First-principles data

* ZnPt2Ca2 in Immm, No. 71: r²SCAN cell volume per atom 20.9 Å³/atom
* InPt12Mn3 in P4/mmm, No. 123: r²SCAN cell volume per atom 15.2 Å³/atom
* Hg15Cd16CoO16Se16 in P1: r²SCAN cell volume per atom 21.3 Å³/atom
* Eu4LiB3N6 in Im-3m, No. 229: r²SCAN cell volume per atom 14.0 Å³/atom [measured: volume 14.62 Å³/atom (diffraction)]
* ZrCuSiAs-type MnLaAsO in P4/nmm, No. 129: r²SCANh cell volume per atom 19.5 Å³/atom
* BeAuTa in Cmcm, No. 63: r²SCAN cell volume per atom 14.1 Å³/atom
* LiIn2I3 in Pnma: r²SCAN cell volume per atom 37.9 Å³/atom
* Cd8Mg8OTe8Se7 in P1, No. 1: HSEsol cell volume per atom 28.7 Å³/atom
* fcc Cu, without spin polarization: r²SCAN cell volume per atom 11.4 Å³/atom [measured: Cu (Fm-3m): volume 11.81 Å³/atom (diffraction)]
* ZrIn31Te16S32 in Cm, No. 8: r²SCAN+rVV10 cell volume per atom 31.0 Å³/atom
* BaPdSe2O6 in C2/c, No. 15: r²SCAN+rVV10 cell volume per atom 16.8 Å³/atom
* (NH4)8(TeBr5F)(TeBr6)3 in P4mm: HSE06+D3 cell volume per atom 17.3 Å³/atom